Simulation summary

- AuCu3-type In$_3$Y: r2SCAN meta-GGA volume 24.6 Å³ per atom; vs lab value: volume 24.33 Å³/atom (diffraction)
- Ba$_3$O$_2$Cl in P-3m1, No. 164: r2SCAN meta-GGA volume 24.2 Å³ per atom
- Pt$_2$Ba$_3$ in R-3, No. 148: r2SCAN meta-GGA volume 33.9 Å³ per atom
- KIO$_3$ in R3c, No. 161: r2SCAN meta-GGA volume 17.8 Å³ per atom; vs lab value: KIO3 (P1): volume 17.78 Å³/atom (diffraction)
- Cu2CdSnSeS3 in Cm: HSEsol volume 21.5 Å³ per atom
- CoHoGe$_3$ in Cmmm, No. 65: r2SCAN meta-GGA volume 17.6 Å³ per atom
- Ti3O3N2 in Cmcm: HSE06 hybrid DFT volume 11.3 Å³ per atom
- NiAuBi2 in P-3m1: r2SCAN meta-GGA volume 22.5 Å³ per atom
- Hf$_3$SiC in Cmcm, No. 63: r2SCAN+rVV10 volume 16.3 Å³ per atom
- BeP2N4 in Fd-3m: HSE06 hybrid DFT volume 7.5 Å³ per atom
- BaZnGa in P-6m2: r2SCAN meta-GGA volume 28.6 Å³ per atom
- ZnSiF$_6$ in R-3, No. 148: r2SCAN meta-GGA volume 11.0 Å³ per atom
- RhNdGe$_3$ in I4mm, No. 107: r2SCAN meta-GGA volume 19.4 Å³ per atom
- Tb7Cu3Te12 in P31m: r2SCAN meta-GGA volume 31.9 Å³ per atom
- NbTaB in Cmcm, No. 63: r2SCAN+rVV10 volume 13.5 Å³ per atom
- Ca$_2$SF$_2$ in P-3m1, No. 164: r2SCAN meta-GGA volume 17.3 Å³ per atom
- Al$_2$Sc$_6$N in Fm-3m, No. 225: r2SCAN meta-GGA volume 19.4 Å³ per atom
- NbAs$_3$O$_8$ in Pc, No. 7: r2SCAN meta-GGA volume 12.2 Å³ per atom
- InBi$_3$Te$_4$ in R-3m, No. 166: r2SCAN+rVV10 volume 33.5 Å³ per atom
- Sn$_3$S$_4$ in C2/m, No. 12: r2SCAN+rVV10 volume 24.2 Å³ per atom
- VZn$_2$BiO$_6$ in P-1, No. 2: r2SCAN+rVV10 volume 12.8 Å³ per atom
- spinel Sc$_2$CdSe$_4$: r2SCAN meta-GGA volume 25.6 Å³ per atom
- half-Heusler PtTiGe in F-43m, No. 216: r2SCAN meta-GGA volume 17.5 Å³ per atom
- Sc$_4$SbTe$_3$ in Cmmm, No. 65: r2SCAN+rVV10 volume 25.3 Å³ per atom
- V$_6$O$_{11}$ in P-1, No. 2: r2SCAN meta-GGA volume 10.0 Å³ per atom; vs lab value: volume 10.00 Å³/atom (diffraction)
- ordered ScSe$_{0.75}$S$_{0.25}$ in R-3m, No. 166: r2SCAN meta-GGA volume 19.7 Å³ per atom
- Hf$_4$CrN$_5$ in R-3m, No. 166: r2SCAN meta-GGA volume 11.1 Å³ per atom
- HfHg$_3$Se$_2$Cl$_6$ in P2$_1$/c, No. 14: r2SCAN+rVV10 volume 26.8 Å³ per atom; vs lab value: volume 27.10 Å³/atom (diffraction)
- tetragonal Fe$_8$Sr$_8$O$_{23}$: r2SCAN+U volume 11.8 Å³ per atom; vs lab value: volume 11.79 Å³/atom (diffraction)
- SnSbTe$_3$ in R3m, No. 160: r2SCAN+rVV10 volume 32.1 Å³ per atom
- CsAsTeO6 in P312: HSE06 hybrid DFT volume 16.7 Å³ per atom
- NbK$_3$O$_4$ in I-42m, No. 121: HSE06 hybrid DFT volume 21.8 Å³ per atom